Task: estimate the r2SCAN result for B1 HoN (remark: 4f levels left out).
Answer: theoretical E_gap 0.41 eV
In the lab, HoN (Fm-3m) shows a smallest direct gap of 1.48 eV (film, optical spectroscopy).

Q: What does TASK give for pyrite-type RhSe₂ in Pa-3, no. 205 (r2SCAN-optimized structure)?
A: The theoretical E_gap is 0.00 eV.
Measurements on RhSe2 (IrSe2 structure, Pnma) find an optical gap of 0.6 eV (polycrystal, n-type).

Q: What does an optimally tuned hybrid with spin-orbit coupling give for Pb₂V₂O₅(SeO₃)₂ in P-1, no. 2 (r2SCAN-optimized structure)?
A: The theoretical E_gap is 4.12 eV.
In experiments on Pb2V2O5(SeO3)2 (triclinic), the band gap is 2.39 eV.

Q: What does HSEsol give for Y₂C electride in R-3m, no. 166?
A: The theoretical E_gap is 0.00 eV.
Experiment gives it a band gap of 0 eV (metallic, no gap).

Task: estimate the PBE result for CdMoTeO6 in P-421m.
Answer: theoretical E_gap 3.20 eV
In the lab, it shows a band gap of 3.59 eV (tetragonal).

Task: estimate the DD-r2SCANH with spin-orbit coupling result for cubic spinel CdIn₂O₄ (r2SCAN-optimized structure).
Answer: theoretical E_gap 3.39 eV

Task: estimate the PBE0 result for Hg₇InS₆Cl₅ in P-1, no. 2.
Answer: theoretical E_gap 3.26 eV
As measured, Hg7InS6Cl5 (triclinic) has a band gap of 2.54 eV.

Q: What does HSEsol give for chalcopyrite MnGeAs₂?
A: The theoretical E_gap is 1.69 eV.

Q: What does HSE06 give for hedenbergite (CaFeSi₂O₆)?
A: The theoretical E_gap is 3.53 eV.

Q: What does DD-r2SCANH with spin-orbit coupling give for chalcopyrite ZnGeAs₂ (r2SCAN-optimized structure)?
A: The theoretical E_gap is 0.87 eV.
Measurements on it find a band gap of 1.16 eV (thermal gap, extrapolated to 0 K, conductivity).

Task: estimate the r2SCAN result for K2Mg(CO3)2 in R-3m.
Answer: theoretical E_gap 4.85 eV

Task: estimate the HSE06 result for beta-Ge₃N₄ in P6₃/m, no. 176.
Answer: theoretical E_gap 3.78 eV

Q: What does HSE06 give for δ-CsPbI3 in Pnma?
A: The theoretical E_gap is 3.25 eV.

Q: What does B3LYP give for inverse spinel NiFe₂O₄ in Imma, no. 74?
A: The theoretical E_gap is 2.52 eV.

Q: What does HISS give for gamma-Ag2WO4 in Fd-3m (on the r2SCAN structure)?
A: The theoretical E_gap is 4.13 eV.
When Ag2WO4 (Fd-3m) is measured, the band gap is 3.21 eV (powder, diffuse reflectance).

Task: estimate the r2SCAN result for skutterudite CeOs₄P₁₂.
Answer: theoretical E_gap 0.20 eV
As measured, it has an optical gap of 0.3 eV (filled skutterudite, optical).

Q: What does PBE0 give for delafossite CuAlO2 in R-3m?
A: The theoretical E_gap is 4.24 eV.

Task: estimate the QSGW with the vertex result for Ba2ZrS4 in I4/mmm (on the r2SCAN+rVV10 structure).
Answer: theoretical E_gap 1.80 eV

Q: What does r2SCAN0 give for bismuthinite (Bi₂S₃) in Pnma, no. 62?
A: The theoretical E_gap is 2.97 eV.
Experimentally, it has a band gap of 1.29 eV (powder, diffuse reflectance).

Q: What does QSGW give for barium magnesium tantalum oxide (Ba₃MgTa₂O₉) in P-3m1, no. 164 (r2SCAN-optimized structure)?
A: The theoretical E_gap is 6.58 eV.

Task: estimate the SCAN result for rutile MgF₂ in P4₂/mnm, no. 136.
Answer: theoretical E_gap 8.06 eV
Measurements on it find a band gap of 12.4 eV (reflectance).

Task: estimate the G0W0@HSE06 result for Na2CdGe2Se6 in Cc (on the r2SCAN+rVV10 structure).
Answer: theoretical E_gap 3.19 eV

Q: What does PBE0 give for orthorhombic SmCrO₃ (remark: 4f levels left out)?
A: The theoretical E_gap is 5.19 eV.

Q: What does G0W0@r2SCAN give for rutile SnO₂ in P4₂/mnm, no. 136 (r2SCAN-optimized structure)?
A: The theoretical E_gap is 3.36 eV.
Experimentally, it has a band gap of 3.5 eV (approximate).

Task: estimate the revPBE result for sodium manganese fluoride (NaMnF₃) in Pnma, no. 62.
Answer: theoretical E_gap 2.59 eV

Task: estimate the r2SCAN0 result for LaCuOTe in P4/nmm, no. 129.
Answer: theoretical E_gap 3.19 eV
When it is measured, the band gap is 2.31 eV (P4/nmm, 298 K, bulk).

Q: What does HSE06 give for NaYTe₄O₁₀ in P4₂/nbc, no. 133 (r2SCAN-optimized structure)?
A: The theoretical E_gap is 4.50 eV.

Task: estimate the r2SCANh result for PtS in P42/mmc (on the r2SCAN structure).
Answer: theoretical E_gap 1.52 eV
As measured, it has an optical gap of 0.8 eV (300 K, direct).

Task: estimate the evGW0 result for calcium aluminum oxide (Ca₁₂Al₁₄O₃₃) in I-4, no. 82 (r2SCAN-optimized structure).
Answer: theoretical E_gap 4.28 eV
When Ca12Al14O33 (I-43d) is measured, the band gap is 7.0 eV (stoichiometric insulating C12A7, approximate).

Q: What does revTPSS give for NaB₃O₅ in P2₁/c, no. 14?
A: The theoretical E_gap is 5.64 eV.

Q: What does r2SCANh give for Sr2Co2O5 in Ima2?
A: The theoretical E_gap is 2.04 eV.

Task: estimate the HISS result for ilmenite NaBiO₃ in R-3, no. 148 (r2SCAN-optimized structure).
Answer: theoretical E_gap 3.25 eV
In the lab, NaBiO3 (R-3) shows an optical gap of 2.6 eV (at an unstated temperature).